DFT results

GdPtGa2 in Cmcm by DFT-r2SCAN (remark: the magnetic order is undecided) → max. atomic moment 7.09 Bohr magnetons, μ_0M_s 1.13 T, spin polarization ratio at the Fermi energy (absolute value) 25 %, E(lowest non-FM order) − E(FM) 0.0 meV per magnetic atom
Al$_{3}$Rh$_{2}$La in P6/mmm by DFT-r2SCAN (remark: the magnetic order is undecided) → max. atomic moment 0.11 Bohr magnetons, μ_0M_s 0.06 T, spin polarization ratio at the Fermi energy (absolute value) 31 %
AuBe$_{7}$Cd$_{32}$Te$_{40}$ in I-4 by r²SCAN+rVV10 (remark: the magnetic order is undecided) → max. atomic moment 0.11 Bohr magnetons, μ_0M_s 0.00 T, spin polarization ratio at the Fermi energy (absolute value) 18 %
Mn3InC in Pm-3m by DFT-r2SCAN (remark: the magnetic order is undecided) → max. atomic moment 3.20 Bohr magnetons, μ_0M_s 0.00 T, spin polarization ratio at the Fermi energy (absolute value) 0.00 %, E(lowest non-FM order) − E(FM) -1 meV per magnetic atom
RuZr$_{15}$Ca$_{16}$O$_{48}$ in P-1 by r²SCAN0 (remark: the magnetic order is undecided) → max. atomic moment 1.23 Bohr magnetons, μ_0M_s 0.02 T
rhombohedral Ce2FeRu3 in R-3m by r²SCAN+rVV10 → max. atomic moment 2.78 Bohr magnetons, μ_0M_s 0.00 T, spin polarization ratio at the Fermi energy (absolute value) 0.00 %, E(lowest non-FM order) − E(FM) -27 meV per magnetic atom
Nb$_{2}$TiTe$_{6}$ in C2/m by r²SCAN+D4 (remark: the magnetic order is undecided) → max. atomic moment 0.47 Bohr magnetons, μ_0M_s 0.06 T, spin polarization ratio at the Fermi energy (absolute value) 3 %, E(lowest non-FM order) − E(FM) 0.0 meV per magnetic atom
VCu$_{3}$O$_{6}$ in Cmc2$_{1}$ by DFT-r2SCAN → max. atomic moment 0.64 Bohr magnetons, μ_0M_s 0.00 T, E(lowest non-FM order) − E(FM) -2 meV per magnetic atom
VTi$_{2}$O$_{5}$ in Cc by r²SCAN+U → max. atomic moment 1.91 Bohr magnetons, μ_0M_s 0.00 T, E(lowest non-FM order) − E(FM) -21 meV per magnetic atom
Mg2Co3Si in R-3m by DFT-PBEsol → max. atomic moment 0.87 Bohr magnetons, μ_0M_s 0.37 T, spin polarization ratio at the Fermi energy (absolute value) 62 %, E(lowest non-FM order) − E(FM) 5 meV per magnetic atom
FeZr$_{3}$Si$_{3}$ in C2/m by DFT-r2SCAN → max. atomic moment 1.88 Bohr magnetons, μ_0M_s 0.00 T, spin polarization ratio at the Fermi energy (absolute value) 0.00 %, E(lowest non-FM order) − E(FM) -40 meV per magnetic atom
monoclinic SrLaNiTaO6 in Cm by r²SCAN+U → max. atomic moment 1.71 Bohr magnetons, μ_0M_s 0.04 T, E(lowest non-FM order) − E(FM) -37 meV per magnetic atom
Co3H in P63/mmc by DFT-r2SCAN → max. atomic moment 2.00 Bohr magnetons, μ_0M_s 1.74 T, spin polarization ratio at the Fermi energy (absolute value) 59 %, E(lowest non-FM order) − E(FM) 147 meV per magnetic atom
PdMo7Se16 in P1 by r²SCAN+rVV10 → max. atomic moment 0.34 Bohr magnetons, μ_0M_s 0.00 T, E(lowest non-FM order) − E(FM) -12 meV per magnetic atom
RuMnCeGe$_{2}$ in I-4m2 by DFT-r2SCAN → max. atomic moment 3.32 Bohr magnetons, μ_0M_s 0.47 T, spin polarization ratio at the Fermi energy (absolute value) 61 %, E(lowest non-FM order) − E(FM) 7 meV per magnetic atom
WBe8Ge4Si3P16 in I-4 by DFT-r2SCAN (remark: the magnetic order is undecided) → max. atomic moment 0.92 Bohr magnetons, μ_0M_s 0.04 T, E(lowest non-FM order) − E(FM) -14 meV per magnetic atom
RuZr$_{7}$Sr$_{8}$O$_{24}$ in P-1 by r²SCAN0 (remark: the magnetic order is undecided) → max. atomic moment 1.21 Bohr magnetons, μ_0M_s 0.04 T, E(lowest non-FM order) − E(FM) 0.0 meV per magnetic atom
Sn$_{6}$Fe$_{6}$Sc in P6/mmm by DFT-r2SCAN → max. atomic moment 2.70 Bohr magnetons, μ_0M_s 0.00 T, spin polarization ratio at the Fermi energy (absolute value) 0.00 %, E(lowest non-FM order) − E(FM) -11 meV per magnetic atom
Ba17MnCr12S36 in P1 by DFT-HSE06 (remark: the magnetic order is undecided) → max. atomic moment 4.31 Bohr magnetons, μ_0M_s 0.01 T, E(lowest non-FM order) − E(FM) -23 meV per magnetic atom
Ti2ZnIn in P4/mmm by DFT-r2SCAN → max. atomic moment 0.99 Bohr magnetons, μ_0M_s 0.00 T, spin polarization ratio at the Fermi energy (absolute value) 0.00 %, E(lowest non-FM order) − E(FM) -36 meV per magnetic atom
Mn4FeGe3 in P6322 by DFT-r2SCAN → max. atomic moment 3.46 Bohr magnetons, μ_0M_s 1.58 T, spin polarization ratio at the Fermi energy (absolute value) 9 %, E(lowest non-FM order) − E(FM) 31 meV per magnetic atom; vs experimental value: Mn0.8Fe0.2Ge0.6 (alloy, P63/mcm): saturation moment per atom = 1.469 μB (saturation moment per metal atom)
InFe$_{14}$Si in P4/mmm by DFT-r2SCAN → max. atomic moment 2.97 Bohr magnetons, μ_0M_s 2.19 T, spin polarization ratio at the Fermi energy (absolute value) 45 %, E(lowest non-FM order) − E(FM) 44 meV per magnetic atom
ThCu$_{4}$Ba$_{2}$O$_{8}$ in Cmmm by DFT-r2SCAN → max. atomic moment 0.40 Bohr magnetons, μ_0M_s 0.00 T, spin polarization ratio at the Fermi energy (absolute value) 0.00 %, E(lowest non-FM order) − E(FM) -18 meV per magnetic atom
CrBaF$_{5}$ in P2$_{1}$2$_{1}$2$_{1}$ by r²SCAN+rVV10 → max. atomic moment 2.35 Bohr magnetons, μ_0M_s 0.00 T, E(lowest non-FM order) − E(FM) -2 meV per magnetic atom